First-principles data

In5PAs4 (space group Cm)
functional: GFN1-xTB (tight binding)
volume: 27.8 Å³/atom

Al10NbW (space group P312, no. 149), ε_[0001] = -2%, uniaxial
functional: PET-OMat-S (machine-learned potential)
volume: 15.7 Å³/atom

Ag2Na3F5 (space group I4/mmm, no. 139)
functional: SevenNet-l3i5 (machine-learned potential)
volume: 14.3 Å³/atom

Ga3B3N5As (space group Cm, no. 8), ε_[100] = +0.8%, uniaxial
functional: PBE
volume: 11.7 Å³/atom

BaSrTi2O6 (BST 50/50) (space group P4mm, no. 99)
functional: MACE-MPA-0 (machine-learned potential)
volume: 12.8 Å³/atom

3C-carborundum
functional: LDA
volume: 10.3 Å³/atom
experimental value: volume = 10.35 Å³/atom (diffraction)

Ni3CoSi8 (space group P4/mmm, no. 123), (001) plane strained biaxially by +2%
functional: PBE
volume: 13.4 Å³/atom

CeRu4P12 (space group Im-3)
functional: LDA
volume: 14.9 Å³/atom

cubic perovskite PbSnO3 (space group Pm-3m)
functional: MACE-MPA-0 (machine-learned potential)
volume: 14.0 Å³/atom
experimental value: PbSnO3 (Fd-3m): volume = 15.39 Å³/atom (diffraction)

Cr2CdO5 (space group Cmcm, no. 63)
functional: PBE+U
volume: 12.4 Å³/atom

ordered Sn0.125Si0.375Ge0.5 (space group P-4m2, no. 115), ε_[001] = -1.6%, uniaxial
functional: PET-MAD-S 1.6 (machine-learned potential)
volume: 23.0 Å³/atom

CoRu2Nb (space group P4/mmm, no. 123)
functional: PBEsol
volume: 13.4 Å³/atom

SnRuS4 (space group Cmmm, no. 65)
functional: PET-OMat-S (machine-learned potential)
volume: 20.9 Å³/atom

AlIn7As6Sb2 (space group Pm, no. 6)
functional: PBEsol
volume: 29.1 Å³/atom

TiSi2O6 (space group C222, no. 21), (001) plane strained biaxially by -1%
functional: rigid-ion Morse (force field)
volume: 15.4 Å³/atom

Si2CGe (space group P3m1, no. 156), ε_[0001] = -1.5%, uniaxial
functional: r2SCAN
volume: 15.1 Å³/atom